With LDA, we obtain for hexagonal diamond Sn (space group P63/mmc) an elastic constant C33 of 101.6 GPa and an elastic constant C44 of 22.61 GPa.
With GGA-PBE, we obtain for a free-standing 2D crystal of Sn2Si4As3P3 an electron affinity of 3.91 eV.
With AM05, we obtain for LaTeCl (space group P4/nmm, tetragonal) (-3.6% strain along the [110] axis, no transverse cell relaxation) a mean electron effective mass of 0.38 m_e.
With LDA, we obtain for ordered Hf0.5Zr0.5O2 (space group P-4m2, tetragonal) a calculated band gap of 4.16 eV.
With HSE06@PBE, we obtain for cubic perovskite cesium lead fluoride (under 2 GPa) a calculated band gap of 3.73 eV.
Calculations on Fe2Ni (space group P-3m1, trigonal) (under biaxial strain of -1.2% in the (0001) plane) with GGA-PBE yield a volume of 11.3 Å³/atom.
With PW91, we obtain for Sr2TiSnO6 (space group P4/m, tetragonal) a hole mass (harmonic mean over directions) of 1.148 m_e.
With LDA, we obtain for Ba2HfZrO6 (space group P4/mmm, tetragonal) (under biaxial strain of -2.4% in the (110) plane) a calculated band gap of 3.15 eV.
With GGA-PBE, we obtain for RuPb2 (space group P4_2/mnm, tetragonal) (remark: doubtful) a density of states within about 0.2 eV of the Fermi level of 0.317 states/eV per atom.
With GGA-PBE, we obtain for Fe2CoPd (space group P4/mmm, tetragonal) (under biaxial strain of -3% in the (001) plane) (remark: without LO-TO splitting) a highest zone-center phonon frequency of 237 cm-1.
With PET-OMat-S (machine-learned potential), we obtain for HCoSe2 (space group Cmcm, orthorhombic) a lowest optical phonon at the zone centre (negative if imaginary) of -557.1 cm⁻¹.
Calculations on a free-standing 2D crystal of chromium thiophosphate (CrPS4) with GGA-PBEsol yield a formation energy of -0.46 eV/atom.
With TPSS, we obtain for TaNbSb2O10 (space group Pm, monoclinic) a calculated band gap of 1.04 eV.
Calculations on TiTaRu2 (space group P4/mmm, tetragonal) (ε_[001] = -1%, uniaxial) with GGA-PBE yield a density of states within about 0.2 eV of the Fermi level of 0.814 states/eV per atom, a mean Fermi velocity of 2.976 10⁵ m/s, an energy relative to the unstrained cell of 0.454 meV/atom and a uniaxial stress, positive in tension of -1.375 GPa.
Calculations on FeCoZnSi (space group F-43m, cubic) with GGA-PBE (remark: without LO-TO splitting) yield a highest zone-center phonon frequency of 277 cm-1.
With PET-OMAD-S (machine-learned potential), we obtain for MgAg6Cl8 (space group Fm-3m) (+1.6% biaxial strain in the (110) plane, other dimensions held) an energy relative to the unstrained cell of 3.135 meV/atom and a mean in-plane stress, positive in tension of 1.404 GPa.
With GGA-PBE, we obtain for Mg5ZnO6 (space group C2/m, monoclinic) ((001)-plane biaxial strain: +2%, cell clamped out of plane) (remark: doubtful) a hole mass (harmonic mean over directions) of 1.652 m_e.
With GGA-PBEsol, we obtain for MnVNP (space group Cc, monoclinic) (under biaxial strain of +1.6% in the (001) plane) a lattice constant a of 6.605 Å, a lattice constant b of 10.28 Å, a lattice constant c of 5.163 Å, a density of 5.718 g/cm³, a mean distance to the nearest neighbour of 1.994 Å and a shortest distance from V to its first shell of neighbours of 1.971 Å.
Calculations on ordered Cd0.2Zn0.8O (space group Cm, monoclinic) with HSE06@PBE yield a calculated band gap of 1.99 eV.
Calculations on Ba5CoPb3O12 (space group Cm, monoclinic) with PBE+U yield a largest spin moment on one atom of 2.530 μB.
Calculations on EuSrTi2O6 (space group P4/mmm, tetragonal) with GGA-PBEsol yield a calculated band gap of 0.00 eV.
With BKS (force field), we obtain for stishovite (SiO2) (space group P42/mnm) a volume of 7.6 Å³/atom. When it is measured, the volume is 7.75 Å³/atom (diffraction).
With HSEsol, we obtain for α-strontium disilicide (remark: doubtful: the step to a band edge, which was taken from another method's bands, may not hold here) a calculated band gap of 0.00 eV. When SrSi2 (P4132) is measured, the band gap is 0.04 eV (SrSi2 type, thermal gap from carrier density at 180-300 K, Hall carrier density).
With MACE-MPA-0 (machine-learned potential), we obtain for cubic BaTiO3 (space group Pm-3m) an energy relative to the Amm2 structure of 12.05 meV/atom.
Calculations on PbSnPBi (space group R3m, rhombohedral) (under 4 GPa) with GGA-PBE yield a volume of 30.4 Å³/atom.
Calculations on cubic PbZrO3 (space group Pm-3m) (started as Pmmm) with GGA-PBEsol (remark: doubtful: it includes the strain energy of another functional's geometry) yield a formation energy of -2.50 eV/atom.
With MACE-MPA-0 (machine-learned potential), we obtain for Sc2Y2AlN5 (space group R3m) a shear modulus (Hill average) of 117.9 GPa, a Young's modulus (Hill average) of 291.8 GPa, an elastic constant C11 of 341.5 GPa, an elastic constant C12 of 118.1 GPa, an elastic constant C13 of 86.84 GPa and an elastic constant C33 of 400.0 GPa.
With GGA-PBEsol, we obtain for copper chromium disulfide (CuCrS2) (space group R3m, rhombohedral) (under biaxial strain of +2% in the (0001) plane) a strain normal to the (0001) plane of -1.349 %.
Calculations on cesium germanium iodide (CsGeI3) (space group P4/mbm, tetragonal) with GGA-PBEsol (remark: doubtful: differences from other cells or methods may come from unequal k-meshes, smearings or other settings) yield a calculated smallest direct gap of 0.304 eV. As measured, CsGeI3 (R3m) has a band gap of 1.63 eV.
Calculations on potassium hexafluoromolybdate(III) (K3MoF6) (space group Fm-3m, cubic) (under 10 GPa) with HSE06@PBE yield a largest spin moment on one atom of 2.429 μB.
With GGA-PBEsol, we obtain for RbAuSe (space group Cmcm, orthorhombic) (under biaxial strain of +0.8% in the (100) plane) a mean electron effective mass of 0.37 m_e.
Calculations on half-Heusler NbCoSb (space group F-43m, cubic) with r²SCAN yield a lowest optical phonon at the zone centre (negative if imaginary) of 195.0 cm⁻¹.